First-principles data

Ba₂CaF₆ (Immm) by HSE06 => calculated min. direct gap 8.71 eV
fergusonite neodymium orthoniobate by r2SCAN (remark: 4f levels left out) => calculated min. direct gap 4.30 eV
CsLuO₂ (R32) by HSE06 => calculated min. direct gap 4.57 eV
Cs₂O₂Sr (Ibam) by r2SCAN => calculated min. direct gap 2.41 eV
anti-K2NiF4-type As₂Ba₄O by HSE06 => calculated min. direct gap 1.25 eV, density 5.16 g/cm3
GeHgLi₂Se₄ (Pmn2₁) by HSE06 => calculated min. direct gap 2.02 eV, calculated band gap including spin-orbit coupling 1.90 eV; vs experiment: band gap 2.27 eV (orthorhombic)
titanium oxide sulfate (TiO(SO₄)) (P4/n) by r2SCAN+D4 => calculated min. direct gap 3.71 eV
AlLa₃S₆ (Pnn2) by HSE06 => calculated min. direct gap 1.69 eV
Sr2BiTaO6 (C2/m) by HSE06 => calculated min. direct gap 3.59 eV
monoclinic NaSbS2 (C2/c) by HSE06 => calculated min. direct gap 1.28 eV; vs experiment: NaSbS2 (alloy, Fm-3m): smallest direct gap 2.0 eV (film, optical absorption)
AsNbO₄ (C2/c) by r2SCAN => calculated min. direct gap 2.64 eV
Sr2RhTaO6 (P21/c) by r2SCAN => calculated min. direct gap 1.65 eV
Hg2RhSeF5 (Cm) by HSE06 => calculated min. direct gap 2.42 eV
corundum-type gallium sesquioxide by HSE06 => calculated min. direct gap 4.89 eV, density 6.47 g/cm3, formation energy ΔEcp relative to the most competing phases 28 meV/atom; vs experiment: smallest direct gap 5.3 eV (α (corundum)), density 6.44 g/cm³ (α, X-ray density)
calcium fluorotitanate (CaTiF₆) (Fm3̄m) by HSE06 => calculated min. direct gap 7.06 eV
CrSe₃Si (R3̄) by HSE06 => calculated min. direct gap 2.37 eV
CuI₂PoSb (P3m1) by HSE06+D3 => calculated min. direct gap 0.93 eV, density 6.65 g/cm3, formation energy ΔEcp relative to the most competing phases 49 meV/atom
AlLiPo₂ (P4̄m2) by HSE06 => calculated min. direct gap 1.28 eV
Br₄O₃SW₂ (Cm) by HSE06 => calculated min. direct gap 1.56 eV
Li3PbI5 (Cm) by HSE06 => calculated min. direct gap 2.81 eV
Co₄P₁₀Si₂Sr (Pnnm) by HSE06 => calculated min. direct gap 0.16 eV
CuK₂LiTe₂ (P4̄m2) by HSE06 => calculated min. direct gap 2.23 eV
lithium phosphinate (LiH₂PO₂) (C2/m) by HSE06 => calculated min. direct gap 6.83 eV
AlCl₃NS (C2/m) by HSE06+D3 => calculated min. direct gap 3.10 eV, density 2.00 g/cm3, formation energy ΔEcp relative to the most competing phases 254 meV/atom
cesium trifluorostannate (CsSnF₃) (Cmcm) by HSE06 => calculated min. direct gap 3.45 eV
F₆KLiZr (F4̄3m) by HSE06 => calculated min. direct gap 9.08 eV
ClPRe (P2₁/c) by HSE06 => calculated min. direct gap 1.50 eV
thortveitite-type scandium digermanate (C2/m) by HSE06 => calculated min. direct gap 6.41 eV, density 4.21 g/cm3, formation energy ΔEcp relative to the most competing phases -7 meV/atom
perovskite holmium scandium oxide by HSE06 (remark: 4f levels left out) => calculated min. direct gap 6.40 eV; vs experiment: HoScO3 (Pnma): band gap 5.95 eV (film, ellipsometry)
thorium nitride fluoride (ThNF) (P3̄m1) by HSE06 => calculated min. direct gap 3.34 eV; vs experiment: ThNF (R-3m): band gap 3.0 eV (approximate experimental value)
KCuTiTe3 (C2221) by HSE06 => calculated min. direct gap 1.60 eV
IMg₂Sb (I4̄2d) by PBEsol => calculated min. direct gap 1.59 eV